With PBEsol, we obtain for AgCu2Sn intermetallic (Pmn21, no. 31) (-0.5% biaxial strain in the (001) plane) a density of states within about 0.2 eV of the Fermi energy of 0.285 states/eV per atom and an average in-plane normal stress (+ tensile, − compressive) of -0.771 GPa. With PBEsol, we obtain for LiNbO3-type ZnGeO3 (R3c, no. 161) (-2% biaxial strain in the (0001) plane) a theoretical E_gap of 1.78 eV. Calculations on the magnesium cadmium zinc oxide Mg2CdZnO4 (P4mm, no. 99) with WC (remark: doubtful: it includes the strain energy of another functional's geometry) yield a ΔH_f of -2.13 eV/atom. With r2SCAN, we obtain for fcc Cu an average volume per atom of 11.6 Å³ per atom. As measured, it has a volume of 11.81 Å³/atom (diffraction). With RPBE, we obtain for the barium titanium ruthenium oxide Ba2TiRuO6 (Fm-3m, no. 225) a density of states within about 0.2 eV of the Fermi energy of 0.249 states/eV per atom, a spin polarisation of the electronic states near the Fermi level of -90.92 % and a maximum site-projected spin moment of 1.300 μB. With PBE, we obtain for tetragonal Sr2MgWO6 (-3.6% biaxial strain in the (001) plane) a static k value of 20.6. With r2SCAN, we obtain for the yttrium scandium aluminum nitride YScAlN3 (Amm2, no. 38) (at 4 GPa) a length of lattice vector a of 4.502 Å, a unit cell dimension b of 4.536 Å, a c-axis lattice parameter of 13.82 Å, a density of 4.774 g/cc, a mean distance to the closest neighbouring atom of 2.122 Å and a shortest Al–neighbor distance in the first coordination shell of 1.904 Å. Calculations on the platinum palladium silicide PtPdSi2 (Pmn21, no. 31) (+1.5% uniaxial strain along [010]) with r2SCAN yield an average volume per atom of 15.0 Å³ per atom. Calculations on the manganese phosphide Mn2P (P-62m, no. 189) (spins ferromagnetic) with PBEsol yield a ΔH_f of -0.59 eV/atom. With PBEsol, we obtain for BC8 C (-2.4% biaxial strain in the (110) plane) an average volume per atom of 5.3 Å³ per atom. Measurements on unstrained C (Fd-3m) find a volume of 5.67 Å³/atom (293 K, diffraction). Calculations on the tungsten molybdenum telluride WMoTe4 (P21/m, no. 11) with PBE+D3(BJ) yield a length of lattice vector a of 6.301 Å, a unit cell dimension b of 3.482 Å, a c-axis lattice parameter of 13.42 Å, a density of 8.934 g/cc, a mean distance to the closest neighbouring atom of 2.738 Å and a lattice parameter β (conventional cell) of 93.89 degrees. Calculations on the calcium magnesium platinum oxide CaMgPt3O8 (R3m, no. 160) with PBE yield a conduction-band effective mass of 1.17 m_e. With PBE, we obtain for a sheet of Sb4Se3Te3 (+0.75% uniaxial strain along a shortest lattice vector) a length of lattice vector a of 4.225 Å, a unit cell dimension b of 7.245 Å, a mean distance to the closest neighbouring atom of 2.913 Å, a height difference Δz between the highest and lowest atoms of 7.260 Å, a shortest Sb–neighbor distance in the first coordination shell of 2.806 Å and a maximum distance from Sb to its first-shell neighbors of 3.159 Å. Calculations on beta-MnO2 (P42/mnm, no. 136) with PW91 yield a density of states at the Fermi energy of 0.248 states/eV per atom and a maximum site-projected spin moment of 2.367 μB. In the lab, MnO2 (P42/mnm) shows an ordered moment of 2.34 μB (for Mn). Calculations on the rubidium cadmium arsenide RbCd4As3 (R-3m, no. 166) (-1% biaxial strain in the (0001) plane) with LDA (remark: doubtful) yield a density of states within about 0.2 eV of the Fermi energy of 0.037 states/eV per atom. Calculations on ScGe2SbTe5 (P3m1, no. 156) with vdW-DF-cx yield a ΔH_f of -0.44 eV/atom. With PBEsol, we obtain for MgCd2ZnO4 (Pm) (+1.6% biaxial strain in the (100) plane) an average volume per atom of 13.7 Å³ per atom. With PBEsol, we obtain for NbMo3N4 (P-6m2) (+2% biaxial strain in the (10-10) plane, other dimensions held) a density of states within about 0.2 eV of the Fermi energy of 0.362 states/eV per atom, an E_strained − E_unstrained of 21.41 meV atom⁻¹ and an average in-plane normal stress (+ tensile, − compressive) of 16.66 GPa. With EAM (force field), we obtain for NiAgCu4Al2 intermetallic (R3m, no. 160) (-0.8% uniaxial strain along [11-20]) an average volume per atom of 14.1 Å³ per atom. With PBEsol, we obtain for half-Heusler MgAuSn (+2.4% uniaxial strain along [110], other dimensions held) a mean distance to the closest neighbouring atom of 2.789 Å, a shortest Sn–neighbor distance in the first coordination shell of 2.791 Å and a maximum distance from Sn to its first-shell neighbors of 2.813 Å. With PBEsol, we obtain for the scandium indium aluminum nitride Sc2InAlN4 (P4/mmm, no. 123) (-1.5% uniaxial strain along [001]) an E_strained − E_unstrained of 2.351 meV atom⁻¹ and a uniaxial stress (tension positive) of -4.535 GPa. Calculations on the cadmium mercury sulfide CdHgS2 (P3m1, no. 156) (-2% uniaxial strain along [0001]) with PBEsol yield a theoretical direct gap E_g,dir of 0.183 eV. With PBE+D3(BJ), we obtain for Al2CS (P3m1, no. 156) a theoretical E_gap of 1.61 eV. Calculations on the gallium aluminum arsenide Ga2AlAs3 (Cm, no. 8) (Cm order with 50% unlike pairs) with PET-OMat-S (machine-learned potential) yield a ΔH_f of -0.38 eV/atom.